Calculated properties

crystal	space group	case	method	remark	result	experiment
CdPrTlSe$_{3}$	#63	-	HISS	-	maximum site-projected spin moment 1.992 μB	-
MnSbS$_{2}$Br	#12	biaxially strained by -3% in the (001) plane	DFT-PBEsol	-	maximum site-projected spin moment 4.301 μB; elastic strain energy 12.74 meV atom⁻¹; direction-averaged in-plane stress σ$_{ip}$ (positive for tension) -3.144 GPa	-
Ga$_{2}$Co$_{2}$Se$_{5}$	#164	-	HSEsol	-	maximum site-projected spin moment 1.384 μB	-
C$_{2}$CuN$_{2}$Se$_{2}$	#12	-	HSE06+D3(BJ)	-	maximum site-projected spin moment 0.382 μB	-
RuKO$_{3}$	#14	biaxially strained by -0.5% in the (001) plane	hybrid DFT (HSE06)	-	maximum site-projected spin moment 0.495 μB	-
GaFeO$_{3}$	#194	-	DFT-PBEsol	-	maximum site-projected spin moment 4.049 μB; optical transition energy (median) 4.016 eV	GaFeO3 (Pna21): ordered moment = 3.9 μB (for Fe, Fe1 site)
NiSn$_{2}$F$_{6}$	#147	magnetic moments reversed on every other (10-11) plane	rVV10	-	maximum site-projected spin moment 1.674 μB; total energy minus that of the run with ferromagnetic starting moments 0.02 meV per Ni atom	-
HfTiNaTe$_{4}$	#8	at the lattice parameters of NaCrHfTe$_{4}$	hybrid DFT (HSE06)	-	maximum site-projected spin moment 0.946 μB	-
KGdTe2	R-3m	-	DFT (LDA)	-	maximum site-projected spin moment 6.902 μB	-
UNaK$_{2}$I$_{6}$	#225	-	DFT (r2SCAN)	-	maximum site-projected spin moment 2.889 μB	-
Fr2CuCl5	P4/mmm	+1.5% biaxial strain in the (001) plane, other dimensions held	hybrid DFT (HSE06)	doubtful: the k-mesh, or the interpolation on it, may be too coarse	maximum site-projected spin moment 0.658 μB	-
PuCaO$_{4}$	#166	-	M06-SX	-	maximum site-projected spin moment 3.162 μB	-